Computed values

r2SCAN gives Ta2NbHfGe2 in Cmcm, no. 63 a mean atomic volume of 17.7 Å³/atom.
HISS predicts that Hf2TiAg in P4/mmm has a mean atomic volume of 19.9 Å³/atom.
SevenNet-l3i5 (machine-learned potential) gives In2TiY2 in Immm, no. 71 a mean atomic volume of 26.2 Å³/atom.
PBEsol gives AlInN2 in P3m1, no. 156 a mean atomic volume of 12.9 Å³/atom.
rVV10 gives PtPdMg2Sr2Si4 in C222, no. 21 (+1.5% biaxial strain in the (100) plane) a mean atomic volume of 20.5 Å³/atom.
SevenNet-0 (machine-learned potential) gives AlGa3AsSb3 in Pmm2, no. 25 a mean atomic volume of 28.3 Å³/atom.
HSE06 gives rock-salt potassium fluoride (-1.6% biaxial strain in the (111) plane) a mean atomic volume of 19.1 Å³/atom. Measurements on unstrained KF (Fm-3m) find a volume of 19.11 Å³/atom (diffraction).
Stillinger-Weber (force field) gives HgCd5Te6 in P31m, no. 157 a mean atomic volume of 33.9 Å³/atom.
r2SCAN predicts that orthorhombic BTO has a mean atomic volume of 13.0 Å³/atom. In the lab, BaTiO3 (Amm2) shows a volume of 12.85 Å³/atom (diffraction).
r2SCAN+rVV10 predicts that ZnMnSr2O2Se2 in Cm, no. 8 has a mean atomic volume of 20.7 Å³/atom.
PBEsol gives Pd8VTi in P4/m, no. 83 a mean atomic volume of 14.4 Å³/atom.
MS-B86bl predicts that InSnBi in F-43m has a mean atomic volume of 33.4 Å³/atom.
BEEF-vdW gives Ni2LuLa2 in Cmmm, no. 65 a mean atomic volume of 24.9 Å³/atom.
PET-OMat-S (machine-learned potential) gives Ga2InSb3 in C222_1, no. 20 a mean atomic volume of 32.1 Å³/atom.
r2SCAN predicts that Cu2BeCl4 in I-42m, no. 121 (at 16 GPa) has a mean atomic volume of 15.4 Å³/atom.
PBEsol gives YRhInAl4 in P4/mmm a mean atomic volume of 18.5 Å³/atom.
r2SCAN+SOC gives BaLaPd2P2 in P-3m1 (at 1.5 GPa) a mean atomic volume of 22.4 Å³/atom.
r2SCAN gives CaLaIrIn in Amm2 a mean atomic volume of 27.0 Å³/atom.
HSE06 predicts that ZnPdLa2As2O2 in P-4m2, no. 115 (+0.8% uniaxial strain along [100]) has a mean atomic volume of 18.8 Å³/atom.
HSE06 predicts that AuPdCa2 in Fm-3m, no. 225 (-1% biaxial strain in the (110) plane) has a mean atomic volume of 23.1 Å³/atom.
MACE-MPA-0 (machine-learned potential) predicts that tantalum hemicarbide in Pnnm, no. 58 has a mean atomic volume of 13.9 Å³/atom. As measured, Ta2C (P-3m1) has a volume of 13.77 Å³/atom (293 K, diffraction).
r2SCAN predicts that Sr4LiB3N6 in Im-3m, no. 229 has a mean atomic volume of 14.8 Å³/atom. In the lab, Sr4LiB3N6 (Im-3m) shows a volume of 14.80 Å³/atom (diffraction).
HSE06 gives PdTa2 in I4/mmm, no. 139 a mean atomic volume of 16.8 Å³/atom.
r2SCAN predicts that AgSbSn in I4mm, no. 107 has a mean atomic volume of 24.2 Å³/atom.
r2SCAN gives Cr3V2 in I4/mmm, no. 139 (+1% biaxial strain in the (110) plane) a mean atomic volume of 12.1 Å³/atom.
PBEsol predicts that HfTi2Pt4P4 in I-42m has a mean atomic volume of 17.8 Å³/atom.
PET-OMat-S+D3(BJ) (machine-learned potential) predicts that Rb2SeCl4I2 in I4/mmm, no. 139 has a mean atomic volume of 32.6 Å³/atom.
SevenNet-l3i5 (machine-learned potential) gives SrIrZn2 in R3m (-4.5% biaxial strain in the (0001) plane) a mean atomic volume of 21.6 Å³/atom.
PBEsol gives La2Pd2O3N in Fmmm a mean atomic volume of 13.9 Å³/atom.
PBEsol predicts that AgGeNS in C2/c, no. 15 has a mean atomic volume of 19.5 Å³/atom.
PBEsol gives InTaO4 in Cmmm a mean atomic volume of 12.4 Å³/atom. In the lab, InTaO4 (P2/c) shows a volume of 11.98 Å³/atom (diffraction).
PBEsol gives VFeRhPt in Pmmm (remark: doubtful) a mean atomic volume of 13.1 Å³/atom.